PET-OMat-S (machine-learned potential) predicts that PdSnSe2 in R-3m, #166 has a bulk modulus of 65 GPa.
HSE06 gives the (001) face of RbHgBr3 in C2/m, #12 (5.1 Å slab) an electron affinity of 3.34 eV.
LDA predicts that a film, in (11-20) orientation, of YAu2In (~9 Å thick, indexed on the ordered crystal's axes) has a density of states within about 0.2 eV of the Fermi level of 0.656 states/eV per atom.
LDA gives Sb at the S position (SbS) (site 2 of 4) in In7GaSe4S4 in P3m1, #156 (1 out of 12) (remark: doubtful: it includes the strain energy of another functional's geometry) a substitution energy of 2.28 eV.
r2SCAN gives the (100) face of SrAl2Te4 in I422, #97 (16.4 Å slab) an electron affinity of 3.70 eV.
rVV10 predicts that the (11-20) face of VCoSi in P6_3mc, #186 (7.7 Å slab) has a work function of 4.94 eV.
HSE06 predicts that the neutral Cu vacancy (VCu) in YCuSi in P6_3/mmc, #194 (24-atom supercell, referenced to the pure elements) (remark: doubtful: it includes the strain energy of another functional's geometry) has a formation energy of 1.34 eV.
PBEsol predicts that Fr2Na3I5 in C2/m, #12 has a formation energy of -1.49 eV/atom.
HSE12s gives Ta10Ga6N in P-31m (remark: doubtful: the average over energy may be far from the value at the Fermi level itself, and can even change the other way) a density of states within about 0.4 eV of the Fermi level of 0.317 states/eV per atom.
r²SCAN+rVV10 predicts that Sc5Co4Cu in P4/mmm, #123 has a volume of 15.2 Å³/atom.
r2SCAN gives BaY2O4 in Fd-3m, #227 a bulk modulus of 112 GPa.
r²SCAN+SOC predicts that a neutral La antisite on the Ag site (LaAg) in La5AgSn2 in I4/mmm, #139 (supercell of 32 atoms) has a density of states within about 0.4 eV of the Fermi level of 1.019 states/eV per atom.
MACE-MPA-0 (machine-learned potential) predicts that LaIr4B4 in P4_2/n, #86 has a formation energy of -0.58 eV/atom.
DD-PBE0 gives a neutral Rb vacancy (7-fold site) in Rb2TeSe2 in Cc (30-atom cell) a computed widest gap near the Fermi level of 1.051 eV and a largest spin moment on one atom of 0.206 μB.
PBEsol predicts that the (110) surface of V8Ir in I4/mmm (6.3 Å film) has a work function of 4.86 eV.
HSE06 predicts that Bi2Sb6Te9S3 in Pm, #6 has a computed band gap of 0.78 eV.
PBEsol gives Cd substituting for Zn (next to 4 Ca and 4 La) in CaLa2Zn3 in P4/mmm (1 in 12) a density of states within about 0.4 eV of the Fermi level of 0.822 states/eV per atom.
HSE06 gives C at the N position (CN) in In2Ga2NSb3 in C2, #5 (1 out of 4) (remark: doubtful: it includes the strain energy of another functional's geometry) a substitution energy of 1.72 eV.
HSE06 predicts that the (100) surface of ThPt2B2C in I4/mmm (7.6 Å film) has a density of states within about 0.2 eV of the Fermi level of 0.496 states/eV per atom.
HSE06 predicts that Mg substituting for In (site 2 of 5) in In5GaP3As3 in Pm (1 in 10) has a computed gap between filled and empty levels of 0.000 eV.
PBEsol gives the (100) face of Ag5Se2S in Imm2, #44 (10.9 Å slab) a density of states within about 0.2 eV of the Fermi level of 0.508 states/eV per atom.
r²SCAN+D3(BJ)-ATM gives Mg2Zr2Ti in I4/mmm, #139 a volume of 21.4 Å³/atom.
PBEsol predicts that the (101) surface of IrNi4 in I4/m (9.0 Å film) has a mean distance to the nearest neighbour of 2.419 Å, a distance between the film's outermost nuclei of 8.047 Å and a shortest distance between two atoms of 2.376 Å.
r²SCAN+SOC predicts that HfTaSi2C4 in P3m1, #156 has a density of states within about 0.4 eV of the Fermi level of 0.242 states/eV per atom.
HSE06 gives Pd7SnP2Te2 in I4/mmm, #139 a density of states within about 0.4 eV of the Fermi level of 0.303 states/eV per atom.
r2SCAN predicts that the neutral Si vacancy (VSi) in Y8Si3Te3Se in R-3m, #166 (30-atom supercell, referenced to the pure elements) has a formation energy of 2.68 eV.
vdW-DF-cx predicts that the neutral Mg vacancy (VMg) (next to 1 S and 3 Te) in ordered MgS0.5Te0.5 in R3m, #160 (supercell of 64 atoms) (remark: doubtful: the moment doesn't fit the electron count, so bands are partly filled on this k-mesh) has a net spin moment of the cell of 1.69 μB and a largest spin moment on one atom of 0.229 μB.
HSEsol predicts that the (100) face of CuMoO4-III (4.6 Å slab) (remark: not the ground state; doubtful: this k-mesh is coarse for a metal) has an electron affinity of 4.11 eV.
PBEsol gives AmP in Fm-3m a volume of 22.3 Å³/atom. In experiments on it, the volume is 23.29 Å³/atom (diffraction).
r²SCAN-L gives Cr2Fe5 in I4/mmm, #139 a density of states within about 0.2 eV of the Fermi level of 0.740 states/eV per atom, a spin polarisation near the Fermi level of 27.72 % and a largest spin moment on one atom of 2.470 μB.
HSE06 predicts that Ti6RuSi11 in P1 (close pair) has a density of states within about 0.4 eV of the Fermi level of 0.351 states/eV per atom.
v2-sregTM gives the (110) face of PtGaGe in F-43m, #216 (8.4 Å slab) a work function of 4.82 eV.